| Formula | Space group | Functional | Remark | Result |
|---|---|---|---|---|
| V2H | P4/nmm | PBE | - | volume 10 Å³ per atom |
| Eu2NH2 | P-3m1 | r2SCAN | the magnetic order is undecided | net magnetic moment 0.0 μB per atom |
| Mo2Sm2C3 | C2/m | the Hubbard-I limit (on PBEsol, with multiplets scaled to measurement) | - | height of the empty 4f level above the Fermi level 1.72 eV; valence of the lanthanide in the Hubbard-I limit 3 |
| CuThAsO | P4/nmm | r2SCAN+rVV10 | - | formation energy -2.1 eV per atom |